crystal	space group	system	functional	result	measured
α-NaS	-	biaxially strained by +2.4% in the (0001) plane, cell otherwise fixed	PBE	average distance from each atom to its closest neighbor 2.551 Å; distance from sodium to the closest atom in its first coordination shell 2.913 Å; distance from Na to its farthest first-shell neighbor 3.008 Å	-
InI	Cmcm	+0.8% strain applied along the [010] axis	r²SCAN	atomic volume 38.1 Å^3/atom	unstrained InI (Cmcm): volume 37.20 Å³/atom (diffraction)
VTiGe$_2$Si$_2$	C2	-	PBEsol	N(E) within ~0.2 eV of E$_F$ 0.353 states/eV per atom	-
MoSeTe	R3m	biaxial ε$_∥$ = +2.4%, (0001) plane	HSE06@PBE	computed direct gap E$_g$,dir 1.700 eV	-
BeZnS2	P3m1	+1.5% biaxial strain in the (0001) plane	GLLB-SC	computed direct gap E$_g$,dir 4.854 eV	-
MnSe	R$\bar{3}$m	biaxial ε$_∥$ = -1%, (11$\bar{2}$0) plane	HSEsol	maximum local spin moment 4.367 Bohr magnetons	-
CaLa	P4/mmm	-	r²SCAN	lowest optical-branch frequency at the BZ center (negative for an imaginary mode) 100.6 cm⁻¹	-
HfTi3N4	C2/m	-1% biaxial strain in the (100) plane	PET-OMAD-S (machine-learned potential)	atomic volume 9.8 Å^3/atom	-